Calculated properties

tetragonal SrNiMnGe2 (I-4m2), -1.5% biaxial strain in (110), no Poisson relaxation; PBEsol; average nearest-neighbor distance 2.547 Å; minimum distance from Ge to its nearest neighbors 2.387 Å; longest Ge–neighbour distance in the first coordination sphere 2.387 Å
1T-Nb2CS2; BEEF-vdW; atomic volume 16.9 Å3/atom [observed: volume 15.82 Å³/atom (diffraction)]
LuNi2 Laves phase (Fd-3m); r²SCAN; atomic volume 14.4 Å3/atom [observed: volume 14.69 Å³/atom (diffraction)]
triclinic C3H5N9 (P-1); G0W0+BSE; Eb (lowest direct exciton) 1.596 eV; EX (lowest bright state) 5.748 eV; 589 nm refractive index with excitonic contributions included 1.647
monoclinic Sc5SiSe4S (C2/m), (001) plane strained biaxially by -2%; r²SCAN; longest Si–neighbour distance in the first coordination sphere 2.670 Å; out-of-plane strain normal to (001) 1.016 %
triclinic C20H28Se4 (P-1); HSE06+D3; computed direct gap Eg,dir 1.916 eV; direction-averaged hole mass mh (harmonic mean) 1.238 m_e
rhombohedral BaNi2Si (R3m); r²SCAN; atomic volume 20.2 Å3/atom
tetragonal Ba3LiMg4 (P4/mmm); HSE06 (remark: doubtful: it includes the strain energy of another functional's geometry); formation energy from the elements -0.02 eV/atom
hexagonal ordered Cd0.5Zn0.5S0.5Se0.5 (P63mc); r²SCAN; lowest photon energy hν with α ≥ 10 μm⁻¹ 3.194 eV; reflectivity at 589 nm 20.39 %; refractive index at a wavelength of 589 nm 2.634; extinction coefficient k at 589 nm 0.170; refractive index at a wavelength of 193 nm 2.303; extinction coefficient k at 193 nm 1.768
trigonal GePb8C3 (P3m1); HSE06; computed bandgap energy 0.00 eV
rhombohedral carbon ditelluride (CTe2) (R-3c); HSE06+D3(BJ); computed bandgap energy 1.51 eV
CuMoFe2Pt4 (P4/mmm); PBEsol; magnetic moment per atom 0.84 μB per atom